DFT results

Mg3ZnO4 (Cm) by r2SCAN -> mass per unit volume 3.56 g/cc, formation energy with respect to competing phases 82 meV atom⁻¹, E_coh per atom 4.80 eV atom⁻¹
BaCu2O2 (I4_1/amd) by HSE06 -> calculated bandgap energy 2.61 eV
Rh2Sn3S3 (R-3) by r²SCAN's bands fitted to HSE06's (with spin-orbit coupling) -> band-gap energy of the bands employed, from HSE06 with spin-orbit coupling (SOC) 1.02 eV
YOsSi (Pnma) by r2SCAN -> bulk modulus B 155 GPa
LaZn3As3 (Pnma) by r2SCAN -> atomic volume 21.3 Å^3/atom [experimental value: volume = 21.41 Å³/atom (296 K, diffraction)]
Ga3AlO6 (R-3) by r2SCAN -> mass per unit volume 5.90 g/cc, formation energy with respect to competing phases 21 meV atom⁻¹, E_coh per atom 5.29 eV atom⁻¹
CuAl (Pm-3m) by r2SCAN -> net magnetization 0.00 μ_B/atom
InS (Pnnm) by r²SCAN, without spin-orbit coupling, at 300 K -> DOS effective mass of electrons m_de 0.69 m0, valence-band DOS effective mass 1.06 m0
Sc2GeI2 (R-3m) by derived from AMSET without the carriers' screening of phonons (r²SCAN's bands fitted to HSE06's, with spin-orbit coupling), and from the phonons' Boltzmann equation (r²SCAN+rVV10) -> p-type zT_max at 900 K with κ_lat extrapolated from 300 K 0.291
Ta2Mo2C3 (C2/m) by r2SCAN -> G-modulus 143 GPa, Young's modulus E 360 GPa
Ta2Te (P4/nmm) by PBEsol -> logarithmic average frequency of the Eliashberg function α²F(ω) with spin-orbit effects 12.1 meV, clean-limit London penetration depth with spin-orbit coupling 101 nm, ξ_0 (clean limit, with SOC) 86 nm, Fermi-surface variation of the superconducting energy gap Δ, spin-orbit interaction included 31 %, λ⟨ω²⟩ with SOC 127 meV²
V5Mo (P-3m1) by r2SCAN -> calculated bandgap energy 0.00 eV
Nb2SiC (P63/mmc) by r2SCAN -> G-modulus 117 GPa, Young's modulus E 298 GPa
Ti2Pd2Au (Cmcm) by PBEsol -> mass per unit volume 10.80 g/cc, formation energy with respect to competing phases 23 meV atom⁻¹, N(E_F) 0.79 per eV per atom
Sc2Ti2O7 (C2/m) by harmonic phonons in HSE06 (as a correction to r²SCAN's) -> average phonon frequency (HSE06) 392 1/cm, zero-point vibrational energy calculated with HSE06 72.8 meV atom⁻¹, phonon ω_min over cell-doubling q (HSE06, < 0 if imaginary) 81 1/cm, highest phonon wavenumber from the HSE06 hybrid functional 1000 1/cm, HSE06 mean force constant of Ti 512 N/m, titanium phonon band centre (HSE06 hybrid functional) 373 1/cm
tetragonal Cu2S by HSE06, without spin-orbit coupling -> calculated bandgap of the photodiode absorber 1.47 eV
HfTeS (P3m1) by r²SCAN+rVV10 -> atomic volume 26.6 Å^3/atom
BaNdGaO4 (I4mm), (001) surface by r2SCAN (remark: may be polar) -> specific surface energy 0.98 J m⁻²
BiTiRuO6 (P312) by r2SCAN -> atomic volume 12.7 Å^3/atom
Pb2O(SeO4) (C2/m) by HSE06, with r²SCAN's spin-orbit correction -> calculated bandgap of the photodiode absorber 3.61 eV
(100) PtBiSb surface (P2_13) by r2SCAN -> specific surface energy 0.69 J m⁻²
ZnIn2SnO6 (Ibca) by r²SCANh, of the electrons alone, at long wavelengths -> refractive index n 1.996, birefringence δ 0.013
Li4BaPd2 (P42/mnm) by anisotropic Eliashberg theory in r²SCAN -> r2SCAN superconducting critical temperature from the anisotropic Eliashberg equations with any spin–orbit coupling (SOC) correction applied 0.0 K
(20-21) dhcp Pr surface (P6_3/mmc) by r2SCAN -> specific surface energy 0.89 J m⁻²
(110) MgSi23 surface (Pm-3n) by r2SCAN -> specific surface energy 1.16 J m⁻²
Sc3V2Si3 (P6_3/mcm) by r2SCAN -> mass per unit volume 4.00 g/cc, formation energy with respect to competing phases 25 meV atom⁻¹, E_coh per atom 5.15 eV atom⁻¹, N(E_F) 0.29 per eV per atom
PbSnTeSe (R3m) by HSE06+D3 -> ε_∞ 28.73, lowest optical phonon frequency ω_opt(Γ) 40 1/cm, maximum phonon frequency ω_max at Γ (with NAC) 148 1/cm
imiterite (Ag2HgS2) (P2_1/c) by r2SCAN -> mass per unit volume 7.69 g/cc, formation energy with respect to competing phases 13 meV atom⁻¹, E_coh per atom 2.57 eV atom⁻¹ [experimental value: density = 7.846 g/cm³ (imiterite, calculated from cell, X-ray)]
Ba5LaO6 (C2/m) by r2SCAN -> net magnetization 0.00 μ_B/atom
(312) Hf2Ge surface (I4/mcm) by r2SCAN -> specific surface energy 2.14 J m⁻²
CrUO4 (Pbcn) by r2SCAN -> bulk modulus B 195 GPa
MgAl2Si2 (P-3m1) by r2SCAN -> mass per unit volume 2.35 g/cc, formation energy with respect to competing phases 39 meV atom⁻¹, E_coh per atom 3.67 eV atom⁻¹, N(E_F) 0.13 per eV per atom